Computed values

compound & space group & case & measured & method & result \\
\hline
Al$_{2}$As$_{2}$InP & I$\bar{4}$m2 & [110] axis strained uniaxially by -1% & - & DFT (r2SCAN) & lattice parameter a 4.047 Å; unit-cell parameter c 17.32 Å; density 4.095 g/cm3; mean nearest-neighbor separation 2.456 Å; minimum first-shell distance around In 2.602 Å; longest center-to-vertex distance in the In coordination polyhedron 2.602 Å \\
Li$_{2}$O$_{6}$SiTe & R3 & - & - & DFT (r2SCAN) & lattice parameter a 4.892 Å; unit-cell parameter c 14.24 Å; density 4.482 g/cm3; mean nearest-neighbor separation 1.852 Å \\
Bi$_{2}$GeS$_{4}$ & R$\bar{3}$m & - & - & r2SCAN+rVV10 & lattice parameter a 3.958 Å; unit-cell parameter c 37.58 Å; density 6.046 g/cm3; mean nearest-neighbor separation 2.720 Å \\
Cs4TlCl5 & I4 & - & - & DFT (r2SCAN) & lattice parameter a 10.86 Å; unit-cell parameter c 6.958 Å; density 3.694 g/cm3; mean nearest-neighbor separation 3.288 Å; minimum first-shell distance around Tl 2.983 Å; longest center-to-vertex distance in the Tl coordination polyhedron 3.289 Å \\
CaGaGeRh$_{2}$ & I4mm & - & - & DFT (r2SCAN) & lattice parameter a 4.190 Å; unit-cell parameter c 10.24 Å; density 7.172 g/cm3; mean nearest-neighbor separation 2.591 Å \\
AgInSeTe & I212121 & - & - & DFT (r2SCAN) & lattice parameter a 6.288 Å; b-axis lattice constant 6.401 Å; unit-cell parameter c 12.32 Å; density 5.750 g/cm3; mean nearest-neighbor separation 2.684 Å \\
Ti4CuAl3 & P3m1 & - & - & DFT (r2SCAN) & lattice parameter a 2.876 Å; unit-cell parameter c 17.93 Å; density 4.344 g/cm3; mean nearest-neighbor separation 2.750 Å \\
GeNa$_{2}$PbSe$_{4}$ & Cm & +1.5% equibiaxial strain in (010) & - & hybrid DFT (HSE06) & lattice parameter a 7.718 Å; b-axis lattice constant 10.15 Å; unit-cell parameter c 6.358 Å; density 5.149 g/cm3; mean nearest-neighbor separation 2.583 Å; minimum first-shell distance around Ge 2.356 Å \\
Na2MgSnSe4 & I-4 & at 1 GPa & - & hybrid DFT (HSE06) & lattice parameter a 6.804 Å; unit-cell parameter c 9.832 Å; density 3.683 g/cm3; mean nearest-neighbor separation 2.616 Å \\
Cu2HgSnSe3Te & Cm & -1% biaxial strain in the (010) plane & - & DFT (r2SCAN) & lattice parameter a 8.356 Å; b-axis lattice constant 8.504 Å; unit-cell parameter c 7.114 Å; density 6.539 g/cm3; mean nearest-neighbor separation 2.486 Å; minimum first-shell distance around Se 2.402 Å \\
LaNi$_{2}$P$_{2}$ & I4/mmm & - & a = 4.014, c = 9.647 Å (room-temperature powder XRD) & DFT (r2SCAN) & lattice parameter a 3.991 Å; unit-cell parameter c 9.698 Å; density 6.843 g/cm3; mean nearest-neighbor separation 2.452 Å; minimum first-shell distance around La 3.109 Å; longest center-to-vertex distance in the La coordination polyhedron 3.140 Å \\
AlAs$_{2}$Ga$_{3}$P$_{2}$ & R3m & - & - & DFT (r2SCAN) & lattice parameter a 3.934 Å; unit-cell parameter c 38.55 Å; density 4.319 g/cm3; mean nearest-neighbor separation 2.392 Å \\